Calculations on ordered Ga0.5Al0.5As0.5Sb0.5 (P3m1) with PET-OMAD-S (machine-learned potential) yield a bulk modulus K of 55 GPa.
With SCAN+rVV10, we obtain for ordered SrHf0.5Zr0.5O3 (Cm) a SrZrO3–SrHfO3 mixing energy (C2/m endmembers as reference) of 0.453 meV/atom.
Calculations on AlAuTi (F-43m) with DFT (r2SCAN) yield a second-order elastic constant C44 of 77.07 GPa, a VRH Poisson's ratio of 0.298, a longitudinal sound speed in the polycrystalline material of 5.132 km/s, a transverse sound velocity v_t of the polycrystalline aggregate of 2.753 km/s and a Debye temperature from elastic constants of 345.4 K.
Calculations on AgCs3Te (P63/m) (under uniaxial strain of -1.5% in the [0001] direction) with DFT (r2SCAN) yield a unit-cell parameter a of 10.09 angstrom, a lattice constant c of 5.534 angstrom, a calculated density of 4.319 g/cm3, an average nearest-neighbor distance of 3.437 angstrom, a shortest Cs nearest-neighbour distance of 3.508 angstrom and a distance from Cs to its farthest first-shell neighbor of 3.941 angstrom.
With DFT-PBEsol, we obtain for B2NP (Pmn21) a transverse sound velocity v_t of the polycrystalline aggregate of 7.967 km/s and a Debye temperature from elastic constants of 1275 K.
With SOGGA, we obtain for TeO2 (tellurium(IV) oxide) (Fdd2) (remark: doubtful: it relaxed to a cell whose proportions differ from the given one's by over 8%) a V/N of 15.2 A^3/atom. As measured, TeO2 (P41212) has a volume of 14.66 Å³/atom (diffraction).
Calculations on Zr4N3 (R-3m) with PET-MAD-S 1.6 (machine-learned potential) yield a lowest q = 0 optical phonon frequency ν_opt (minus sign if imaginary) of 96.37 cm-1.
Calculations on InPd5Ge (P4/mmm) with DFT-PBEsol yield a lowest q = 0 optical phonon frequency ν_opt (minus sign if imaginary) of 91.17 cm-1, a phonon-limited in-plane resistivity ρ_ab at 300 K of 8.173 micro-ohm cm, a ρ_ph(300 K) along c of 6.892 micro-ohm cm, an electron-phonon coupling parameter of 0.168 and a conduction-electron mean free path at 300 K of 19.69 nm.